Simulation summary

Mg2AuIn [P4/mmm, No. 123] / r²SCAN (remark: doubtful: the k-mesh, or the interpolation on it, may be too coarse) / lattice constant a: 3.259 Å / lattice constant c: 7.591 Å
NaZr2TiF11 [C2/m, No. 12], neutral oxygen interstitial (O_i), supercell of 30 atoms / HSE06 (remark: doubtful) / computed widest gap near the Fermi level: 2.510 eV
Cu6SnO8 [Fm-3m], neutral O vacancy, 30-atom cell, from the pure elements / r²SCAN / defect formation energy: 2.2 eV
CdZn7SeTe7 [Pm, No. 6], neutral vacant tellurium site (Va_Te) (site 1 of 7), relative to the pure elements, supercell of 32 atoms / PBEsol+D3(BJ) (remark: doubtful: it includes the strain energy of another functional's geometry) / defect formation energy: 3.6 eV
Ti5V7 [P-3m1, No. 164] / PET-OMat-S (machine-learned potential) (remark: without LO-TO splitting) / top optical phonon: 311 cm-1
VFe4Al3 [P4/mmm, No. 123] / PBEsol+DMFT / largest lasting moment of a d shell in the paramagnet: 0.583 μB / largest instantaneous moment of a d shell: 1.792 μB
BaPdCuSb2 [P4/nmm], neutral C interstitial, 30-atom cell / r²SCAN / density of states within about 0.4 eV of the Fermi level: 0.389 states/eV per atom
MgPbSnSe3(11-20) surface [P3m1, No. 156], 8.3 Å slab / r²SCAN / surface energy: 0.2 J/m2
CaLa2Ni4Ga2(110) surface [C2/m, No. 12], 7.6 Å slab / PBEsol / computed band gap: 0.0 eV
Zr2Co2Sn(100) surface [P4/mbm, No. 127], 10.6 Å slab / PBEsol / surface energy: 1.9 J/m2
MgCu2In [P63/mmc, No. 194], silver dopant on a copper site (Ag_Cu), 1 in every 12 substituted / r2SCAN+rVV10 / substitution energy: 0.1 eV
MoReS3Te [Pm], sheet, 2 layers / LDA (remark: doubtful: the cells may differ in a second way, such as a distortion that only some of them made, so their differences needn't come from the stated change) / density of states within about 0.2 eV of the Fermi level: 0.611 states/eV per atom
β-SrHN(010) surface, 3.9 Å slab / LDA / electron affinity: 1.0 eV
cubic double perovskite Ba2YMoO6 / r2SCAN+SOC / density of states within about 0.4 eV of the Fermi level: 0.389 states/eV per atom
Y3Ag2Si4(010) surface [C2/m, No. 12], 6.3 Å slab / LDA / work function: 4.2 eV
baddeleyite-type HfO2(110) surface, 10.8 Å slab / r2SCAN+D3(BJ) / computed smallest direct gap: 4.418 eV; vs experiment: bulk HfO2 (monoclinic, P21/c): smallest direct gap = 5.61 eV (powder, 300 K, diffuse reflectance)